DFT results

Pd₈PI [No. 81] (+2% uniaxial strain along [110]) was studied in PBE, where its cell length c equals 5.811 angstrom, its D_calc equals 10.07 g/cm^3, its mean NN distance equals 2.410 angstrom, its shortest Pd–neighbor distance in the first coordination shell equals 2.353 angstrom, its longest center-to-vertex distance in the Pd coordination polyhedron equals 2.414 angstrom and its strain averaged over the two transverse directions equals -0.752 %.
YTaO₄ [No. 4] (+2.25% shear strain between [001] and [010]) was studied in PBE0@PBE, where its calculated smallest valence-to-conduction band gap at the same k-point equals 5.940 eV. Experimentally, unstrained YTaO4 (C2/c) has a band gap of 5.0 eV (transmittance).